First-principles data

According to PBEsol, a 2D sheet of SeSn2Te (+3% biaxial strain in its plane) (remark: doubtful: the k-points may have missed a band edge, or a crossing of bands) has an electron effective mass of 0.10 m0.
At the PBE level, BaSrNb2O6 (barium strontium niobium oxide) [#123] (-0.75% biaxial strain in the (001) plane) shows an electronic DOS g(EF) of 0.253 states/eV per atom.
According to r²SCAN, half-Heusler MnPdSb has a DOS near EF (about ±0.2 eV) of 0.299 states/eV per atom, a ⟨vF⟩ of 8.619 10⁵ m/s, a spin polarisation near the Fermi level of 35.66 %, a G_Hill of 29.74 GPa, an E_Hill of 81.37 GPa and an elastic modulus C11 of 128.1 GPa.
According to PBE+D3(BJ), PtSeS [P-3m1] has an incompressibility of 66 GPa.
At the optB88-vdW level, CGe2Pb [#156] (-3% biaxial strain in the (0001) plane) shows a DOS near EF (about ±0.2 eV) of 0.427 states/eV per atom and a ⟨vF⟩ of 5.836 10⁵ m/s.
At the r²SCAN level, delta-NbNi3 (-1.2% biaxial strain in the (010) plane) shows a longest Ni–neighbour distance in the first coordination sphere of 2.667 Å and an out-of-plane strain normal to (010) of 1.001 %.
According to PBE, IrCoNiSi6 (iridium cobalt nickel silicide) [#107] has a ρ_calc of 6.346 g/cc, a ⟨dNN⟩ of 2.353 Å, an a-axis lattice constant of 3.866 Å, a lattice constant c of 16.75 Å and an average Ir-site bond length (8 nearest neighbors) of 2.464 Å.
At the PBEsol level, VMnNi6 intermetallic [#25] shows a magnetic moment per atom of 0.45 Bohr magnetons per atom.
At the PBE level, Li2O [Fm-3m] shows a G_Hill of 64.14 GPa, an E_Hill of 150.3 GPa, an elastic modulus C11 of 198.8 GPa, an elastic modulus C12 of 14.98 GPa and an elastic modulus C44 of 50.24 GPa. Measurements on it find a Young's modulus of 140 GPa (ceramic), a C11 of 216 GPa, a C12 of 21.5 GPa (300 K, inelastic neutron scattering) and a C44 of 67 GPa.
According to LDA, AsClCu2 [#187] (at 6 GPa) has a DOS near EF (about ±0.4 eV) of 0.272 states/eV per atom.
At the PBEsol level, NaTlO [P63mc] (remark: without LO-TO splitting) shows an ω_max(Γ) of 421 cm^-1.
At the r²SCAN level, AlInPSb [#115] (-1% uniaxial strain along [100]) shows a calculated Eg^dir of 0.492 eV.
According to PBE+D3, chalcopyrite MgSiP2 [I-42d] (-1.5% biaxial strain in the (001) plane) has an electron effective mass of 0.34 m0.
According to PBEsol, SnZrO3 (tin zirconium oxide) [#160] (+1% biaxial strain in the (0001) plane) has a mean atomic volume of 14.6 A^3/atom.
At the PBE level, Zr2TiSiO8 [Cmmm] shows a ΔHf of -3.01 eV/atom.
According to PBE, CdZn5O6 [Cm] (-4.5% biaxial strain in the (010) plane) has an a-axis lattice constant of 11.70 Å, a lattice constant b of 3.507 Å, a lattice constant c of 7.565 Å, a ρ_calc of 5.920 g/cc, a ⟨dNN⟩ of 1.993 Å and a distance from oxygen to the closest atom in its first coordination shell of 1.955 Å.